Simulation summary

Experimentally, V2ZnBa2O8 (P21/c) has a volume of 15.12 Å³/atom (diffraction). According to HSE, V2ZnBa2O8 in P2_1/c, #14 has a volume of 15 A^3/atom. Measurements on GaDy4SbS9 (Aea2) find a volume of 21.73 Å³/atom (293 K, diffraction). According to GGA-PBE, GaDy4SbS9 in Aea2, #41 has a volume of 22 A^3/atom. Experimentally, LiZnNbO4 (P4322) has a volume of 11.07 Å³/atom (293 K, diffraction). According to revPBE+D3, tetragonal spinel lithium zinc niobate has a volume of 11 A^3/atom. At the PET-MAD (a learned potential that was trained on r2SCAN), at its own relaxed structure and not DFT's level, lithium nitrate in R-3c, #167 shows a volume of 9 A^3/atom.